Task: estimate the PET-OMAD-S (machine-learned potential) result for Al2NP in P-4m2, tetragonal.
Answer: lowest optical phonon frequency at Γ (imaginary shown as negative) 211.9 cm⁻¹

Q: What does DFT (PBE) give for Mg8Cr2Ir15 intermetallic in C2/m, monoclinic?
A: The volume per atom is 16.5 Å³ per atom.

Task: estimate the DFT (PBEsol) result for α-ThSi2-type lanthanum disilicide.
Answer: volume per atom 21.0 Å³ per atom

Task: estimate the DFT (PBEsol) result for a sheet of NbReS4.
Answer: E_vac − E_VBM 5.82 eV

Q: What does SevenNet-0 (machine-learned potential) give for TaN in P-62m (-3% biaxial strain in the (0001) plane)?
A: The strain energy is 25.80 meV per atom and the average in-plane stress (tensile positive) is -11.72 GPa.

Task: estimate the PBE+D3(BJ) result for the niobium vanadium sulfide NbVS4 in P-6m2, hexagonal.
Answer: net magnetization 0.16 μ_B/atom

Q: What does DFT (PBE) give for ordered AgCl0.6I0.4 in Immm, orthorhombic?
A: The directionally averaged hole effective mass (harmonic mean) is 0.762 mₑ.

Q: What does DFT (PBEsol) give for the lanthanum titanium aluminum oxide La3Ti2AlO9 in P4/mmm, tetragonal?
A: The density of states within about 0.4 eV of the Fermi energy is 0.319 states/eV per atom.

Task: estimate the DFT (PBE) result for ordered NiTe0.5Se0.5 in P-6m2, hexagonal.
Answer: volume per atom 17.0 Å³ per atom

Task: estimate the DFT (PBE) result for Ga4P2AsSb in Pm, monoclinic.
Answer: heat of formation -0.28 eV per atom

Q: What does LAK give for HgPbSeTe in R3m?
A: The directionally averaged hole effective mass (harmonic mean) is 0.754 mₑ.

Task: estimate the DFT (PBE) result for HfTiN2 in P4/mmm (on the lattice of HfZrN2).
Answer: θ_D from elastic constants 544.7 K

Task: estimate the PET-OMAD-S (machine-learned potential) result for CaGaN in P4/nmm.
Answer: volume per atom 15.5 Å³ per atom
As measured, CaGaN (P4/nmm) has a volume of 16.05 Å³/atom (diffraction).

Task: estimate the optB88-vdW result for the hafnium tungsten niobium carbide HfW4NbC6 in P3m1, trigonal.
Answer: volume per atom 11.1 Å³ per atom

Q: What does DFT (PBEsol) give for cubic sodium selenoantimonate in I-43m, cubic?
A: The Δn (n_e − n_o) is 0.000.

Task: estimate the DFT (PBEsol) result for Ta2O5 (tantala) in Cm, monoclinic (+3% shear strain between [100] and [010]).
Answer: electron effective mass 2.37 mₑ

Q: What does r2SCAN meta-GGA give for Y3Si6N11 in P4bm, tetragonal (+3% biaxial strain in the (001) plane)?
A: The volume per atom is 12.5 Å³ per atom.

Task: estimate the SCAN result for Pb2SO5 in C2/m.
Answer: volume per atom 15.3 Å³ per atom
In the lab, it shows a volume of 15.39 Å³/atom (diffraction).

Q: What does PET-OMat-S (machine-learned potential) give for ScGaN2 in C2/m?
A: The volume per atom is 10.8 Å³ per atom.

Q: What does LAK give for α-nickel(II) sulfide in P63/mmc, hexagonal (remark: doubtful: it includes the strain energy of another functional's geometry)?
A: The heat of formation is -0.28 eV per atom.
In the lab, NiS (P63/mmc) shows a formation enthalpy of -92.8 kJ/mol, or -0.481 eV/atom (NiAs type, 298 K).

Task: estimate the PET-OMat-S+D3(BJ) (machine-learned potential) result for In2PAs in P3m1 (+3% biaxial strain in the (0001) plane).
Answer: strain energy 17.70 meV per atom and average in-plane stress (tensile positive) 3.343 GPa

Task: estimate the DFT-LDA result for the hafnium niobium oxide Hf3Nb2O10 in I4/mmm, tetragonal (+2.4% biaxial strain in the (001) plane) (remark: doubtful: the average over energy may be far from the value at the Fermi level itself, and can even change the other way).
Answer: density of states within about 0.4 eV of the Fermi energy 0.520 states/eV per atom

Q: What does Stillinger-Weber (force field) give for a nanosheet of ordered W0.5Mo0.5Se2 (remark: without LO-TO splitting)?
A: The highest Γ-point phonon frequency is 392 cm⁻¹.

Q: What does vdW-DF-C09 give for CuCo7 in P4/mmm (remark: doubtful: it includes the strain energy of another functional's geometry)?
A: The heat of formation is 0.08 eV per atom.